DFT results

We ran DFT (PBEsol) on ordered CuCl$_{0.5}$Br$_{0.5}$ (space group No. 38) and found that its length of lattice vector a is 3.457 Å, its b lattice parameter is 3.506 Å, its c is 11.28 Å, its calculated density is 5.891 g/cm³ and its average distance from each atom to its closest neighbor is 2.508 Å.

We ran DFT (PBE) on Ga3Al3P5As (space group Pmm2) (-1% uniaxial strain along [100]) and found that its longest Al bond length in the first coordination shell is 2.463 Å and its strain averaged over the two transverse directions is 0.231 %.

When PbZn3S4 (space group P3m1) is calculated with DFT (LDA), the volume per atom is 21 Å³/atom.

We ran DFT (PBEsol) on Zn$_{2}$AgMg (space group No. 225) (remark: without LO-TO splitting) and found that its highest Γ-point phonon frequency is 247 cm-1.

We ran PET-OMat-S (machine-learned potential) on Ru$_{2}$NbTi (space group No. 123) (remark: without LO-TO splitting) and found that its highest Γ-point phonon frequency is 290 cm-1.

Experimentally, unstrained SiO2 (P42/mnm) has a highest zone-centre phonon of 966.2 cm⁻¹ (Raman). We ran MACE-MPA-0 (machine-learned potential) on high quartz (silicon dioxide) (-1.5% biaxial strain parallel to (10$\bar{1}$0)) (remark: without LO-TO splitting) and found that its highest Γ-point phonon frequency is 1184 cm-1.

When a freestanding sheet of Ga$_{3}$As$_{2}$N (keeping the Ga$_{3}$P$_{2}$N lattice) is calculated with DFT (PBEsol), the m$_{e}$* is 0.12 m_e.

We ran PBE+U on Ni$_{2}$MnRb$_{4}$O$_{6}$ (space group No. 12) and found that its net magnetization is 0.5 μ_B/atom.

When a freestanding sheet of InSbSeTe$_{2}$ is calculated with DFT (PBE), the length of lattice vector a is 4.225 Å, the average distance from each atom to its closest neighbor is 2.949 Å, the thickness d from the bottommost to the topmost atom is 6.829 Å, the minimum distance from Sb to its nearest neighbors is 2.992 Å and the longest Sb bond length in the first coordination shell is 3.028 Å.

We ran hybrid DFT (HSE06) on SiSe$_{2}$ (silicon diselenide) (space group No. 14) and found that its calculated lowest direct band-gap energy E$_{dir}$ is 3.127 eV.

When NiPtTa$_{2}$Si$_{2}$ (space group No. 11) is calculated with DFT (PBEsol), the calculated band gap is 0.0 eV.

We ran DFT (PBEsol) on Sr2FeVO6 (space group P4/mmm) and found that its volume per atom is 11 Å³/atom.

We ran DFT (r2SCAN) on ZnI$_{2}$O$_{6}$ (space group No. 4) (+0.75% biaxial strain parallel to (001)) and found that its volume per atom is 15 Å³/atom.

We ran DFT (PBEsol) on Ni$_{2}$Co$_{3}$Fe$_{5}$ (space group No. 123) and found that its calculated band gap is 0.0 eV.

We ran DFT (PBE) on Al$_{2}$BiLaO$_{6}$ (space group No. 156) (2.5 GPa) and found that its length of lattice vector a is 3.431 Å, its c is 13.06 Å, its calculated density is 6.210 g/cm³, its average distance from each atom to its closest neighbor is 2.027 Å and its ⟨d⟩ from the Al site to its 4 NNs is 1.936 Å.

When Na$_{5}$KS$_{6}$ (space group No. 38) is calculated with DFT (PBE) (remark: doubtful: it includes the strain energy of another functional's geometry), the E$_{f}$ is -0.8 eV per atom.

When Ga4B2N3As3 (space group Cm) is calculated with DFT (PBEsol), the E$_{f}$ is 0.0 eV per atom.

We ran rev-vdW-DF2 on ordered PbS$_{0.5}$Se$_{0.25}$Te$_{0.25}$ (space group No. 25) (1 GPa) and found that its volume per atom is 28 Å³/atom.

When ordered MgGe$_{0.5}$Si$_{0.5}$N$_{2}$ (space group No. 7) (+2.25% [100] uniaxial strain, lateral dimensions fixed) is calculated with DFT (r2SCAN), the calculated band gap is 4.1 eV.

When TaSi$_{3}$C$_{4}$ (space group No. 6) is calculated with DFT (PBEsol), the volume per atom is 15 Å³/atom.

When FeMnCr$_{4}$B$_{4}$ (space group No. 83) is calculated with DFT (LDA), the density of states within about 0.2 eV of the Fermi energy is 0.904 states/eV per atom, the spin polarization P close to the Fermi level is -4.96 % and the maximum local spin moment is 1.303 μB.

When NiPtZr$_{2}$Si$_{4}$ (space group No. 6) (-2% biaxial strain parallel to (001)) is calculated with DFT (LDA), the density of states within about 0.2 eV of the Fermi energy is 0.269 states/eV per atom.

When ZnNaHF$_{2}$ (space group No. 47) is calculated with HSE06@PBE, the calculated band gap is 4.5 eV.

We ran hybrid DFT (HSE06) on MnSbSe$_{2}$I (space group No. 12) (magnetic ordering: ferromagnetic) and found that its maximum local spin moment is 4.510 μB.